Calculated properties

- Si2CSn (Fmm2): BEEF-vdW (remark: without LO-TO splitting) highest Γ-point phonon frequency 666 cm⁻¹
- Ir2CuZn (P4mm), -0.75% uniaxial strain along [100]: r²SCAN (remark: without LO-TO splitting) highest Γ-point phonon frequency 224 cm⁻¹
- In2Pd3Zn (P4/mmm): GGA-PBEsol (remark: without LO-TO splitting) highest Γ-point phonon frequency 174 cm⁻¹
- LaLuP2 (P4/mmm): HSE (remark: without LO-TO splitting) highest Γ-point phonon frequency 292 cm⁻¹
- Cd3Mg2S4Se (R3m), -1.5% biaxial strain in the (10-10) plane: GGA-PBEsol (remark: without LO-TO splitting) highest Γ-point phonon frequency 372 cm⁻¹
- MgTiCuZn (F-43m): SevenNet-l3i5 (machine-learned potential) (remark: without LO-TO splitting) highest Γ-point phonon frequency 265 cm⁻¹
- GaO8V3 (Cm), -1.2% uniaxial strain along [010]: r²SCAN (remark: without LO-TO splitting) highest Γ-point phonon frequency 940 cm⁻¹
- Ga2Se3TeTl2 (R3m): rVV10 (remark: without LO-TO splitting) highest Γ-point phonon frequency 259 cm⁻¹
- CSiTi2 MAX phase, +1.5% biaxial strain in the (0001) plane, other dimensions held: r²SCAN (remark: without LO-TO splitting) highest Γ-point phonon frequency 607 cm⁻¹
- AgAlO2 (P63/mmc), +3% uniaxial strain along [0001]: GGA-PBEsol (remark: without LO-TO splitting) highest Γ-point phonon frequency 758 cm⁻¹; vs measured: unstrained AgAlO2 (3-layer polytype, R-3m): highest zone-centre phonon = 711 cm⁻¹ (powder, Raman)
- LiIrS2 (P-3m1): r2SCAN+D3(BJ)-ATM (remark: without LO-TO splitting) highest Γ-point phonon frequency 347 cm⁻¹
- MgCd4Hg3Te8 (P3m1): r²SCAN (remark: without LO-TO splitting) highest Γ-point phonon frequency 259 cm⁻¹
- LuTiN2 (R-3m): r²SCAN (remark: without LO-TO splitting) highest Γ-point phonon frequency 615 cm⁻¹
- CdHg4Se3Te2 (Imm2), +0.8% biaxial strain in the (001) plane: r²SCAN (remark: without LO-TO splitting) highest Γ-point phonon frequency 165 cm⁻¹
- Na2NiO4Zn (P2/m), +1.2% uniaxial strain along [100]: HSE (remark: without LO-TO splitting) highest Γ-point phonon frequency 596 cm⁻¹
- In3Pd2 (P-3m1), -1.2% uniaxial strain along [0001]: MACE-MPA-0 (machine-learned potential) (remark: without LO-TO splitting) highest Γ-point phonon frequency 181 cm⁻¹
- BCYZn (P4/nmm): GGA-PBEsol (remark: without LO-TO splitting) highest Γ-point phonon frequency 1193 cm⁻¹
- GaMnSi (I4/mmm), -2% biaxial strain in the (001) plane: GGA-PBEsol (remark: without LO-TO splitting) highest Γ-point phonon frequency 475 cm⁻¹
- KRhS2 (R-3m): GGA-PBEsol (remark: without LO-TO splitting) highest Γ-point phonon frequency 324 cm⁻¹
- FGeLaN2 (Cmcm): PET-OMat-S (machine-learned potential) (remark: without LO-TO splitting) highest Γ-point phonon frequency 923 cm⁻¹
- NiSn4 (I4/mmm), -1.2% biaxial strain in the (001) plane: GGA-PBEsol (remark: without LO-TO splitting) highest Γ-point phonon frequency 183 cm⁻¹
- Al2CuMo (Pmmm): HSE (remark: without LO-TO splitting) highest Γ-point phonon frequency 329 cm⁻¹
- F6InNaSr (P312): r²SCAN (remark: doubtful: two programs disagree under PBEsol; without LO-TO splitting) highest Γ-point phonon frequency 498 cm⁻¹
- YZrInGa (P4mm): SevenNet-l3i5 (machine-learned potential) (remark: without LO-TO splitting) highest Γ-point phonon frequency 166 cm⁻¹
- Al4N3P (P3m1), at 6 GPa: MACE-MPA-0 (machine-learned potential) (remark: without LO-TO splitting) highest Γ-point phonon frequency 767 cm⁻¹
- PdSr (R-3m): GGA-PBEsol (remark: without LO-TO splitting) highest Γ-point phonon frequency 207 cm⁻¹
- ZrNiCdAl (P-6m2): SevenNet-0 (machine-learned potential) (remark: without LO-TO splitting) highest Γ-point phonon frequency 302 cm⁻¹
- GaAlB3N5 (R3m), +0.75% biaxial strain in the (0001) plane: GGA-PBEsol (remark: without LO-TO splitting) highest Γ-point phonon frequency 1213 cm⁻¹
- NiSn (P6/mmm): MACE-MPA-0 (machine-learned potential) (remark: without LO-TO splitting) highest Γ-point phonon frequency 237 cm⁻¹
- SrCaHf2N4 (P4mm), -0.8% biaxial strain in the (001) plane: r2SCAN+D3(BJ) (remark: without LO-TO splitting) highest Γ-point phonon frequency 757 cm⁻¹
- Al3GaSb4 (R3m): GGA-PBEsol (remark: without LO-TO splitting) highest Γ-point phonon frequency 324 cm⁻¹
- AsAuPt6 (Fm-3m), on the lattice of Pt6AuSb: HSE (remark: without LO-TO splitting) highest Γ-point phonon frequency 179 cm⁻¹